Simulation summary

In the lab, bulk LiSi2N3 (Cmc21) shows an optical gap of 6.4 eV (the energy of exciton creation, at an unstated temperature, by diffuse reflectance). The (110) surface of LiSi2N3 [Cmc21] (9.2 Å film) was studied in PBE0@PBE, where its calculated band-gap energy equals 5.67 eV. A sheet of Sb4SSeTe4 [Cm] (2 layers) was studied in PBE+D3(BJ), where its calculated band-gap energy equals 0.36 eV. In the lab, bulk OsSi (cubic, P213) shows a band gap of 0.34 eV. A (001) slab of FeSi-type OsSi [P2_13, No. 198] (slab thickness = 4.8 Å) was studied in PBE, where its calculated band-gap energy equals 0.00 eV. Within PBE, Mo3Fe3Ge2 [Pmmm, No. 47] is found to have a calculated band-gap energy of 0.00 eV. Within PBEsol+D3(BJ), a (100) slab of Al2CO [Ima2, No. 46] (slab thickness = 7.9 Å) is found to have a calculated band-gap energy of 0.23 eV. A (11-20) slab of SrAu2 [P6/mmm, No. 191] (slab thickness = 7.2 Å) was studied in r²SCAN+rVV10, where its calculated band-gap energy equals 0.00 eV. A thin film exposing the (11-20) face of TiN (thickness ≈ 7 Å, Mo substituted for the outermost Ti) was studied in PBE, where its calculated band-gap energy equals 0.00 eV. Within HSE06, a (11-20) slab of Ca2SeTe [R-3m, No. 166] (slab thickness = 8.7 Å) is found to have a calculated band-gap energy of 2.67 eV. Within r²SCAN, the (010) surface of ZrTiC2 [Pmmn] (9.0 Å film) is found to have a calculated band-gap energy of 0.00 eV. A sheet of WMoSTe3 [Pmc21] (1 layer) was studied in PBE0@PBE, where its calculated band-gap energy equals 2.31 eV. Mn2Fe3Pt3Ni4 [Pm, No. 6] was studied in LDA, where its calculated band-gap energy equals 0.00 eV. Within HSE06, Bi4Se4I3Br [Pm] is found to have a calculated band-gap energy of 2.20 eV.